CaCd<sub>2</sub>P<sub>2</sub> (space group No. 164), +2.4% biaxial strain in the (0001) plane; PBEsol; ε<sub>⊥</sub> (normal to the (0001) plane) -1.640 %
CaO; PBEsol; arithmetic mean of the Voigt and Reuss shear moduli 80.10 GPa; VRH Young's modulus 195.3 GPa; c<sub>11</sub> 230.0 GPa; c<sub>12</sub> 58.73 GPa; c<sub>44</sub> 76.60 GPa; ω<sub>max</sub>(Γ) of the simulation cell 385.9 cm^-1 [expt.: shear modulus 81 GPa, Young's modulus 181 GPa (polycrystal, 273 K), C11 224 GPa (lime, single crystal, 298 K), C12 59 GPa (NaCl type, single crystal, 298 K, adiabatic), C44 80.03 GPa (lime, single crystal, 298 K)]
B1 PbTe; PBE; mean atomic volume 35.3 Å³ per atom [expt.: volume 33.90 Å³/atom (diffraction)]
ScInN<sub>2</sub> (space group No. 160), at 10 GPa; PBEsol; lowest optical-branch frequency at the BZ center (negative for an imaginary mode) 96.69 cm^-1; direction-averaged lattice contribution to the thermal conductivity at room temperature 54.09 W/m·K; 300 K lattice thermal conductivity (LTC) transverse to the c axis 64.76 W/m·K; isotropic average of the lattice thermal conductivity tensor at room temperature in the absence of isotopic disorder 54.30 W/m·K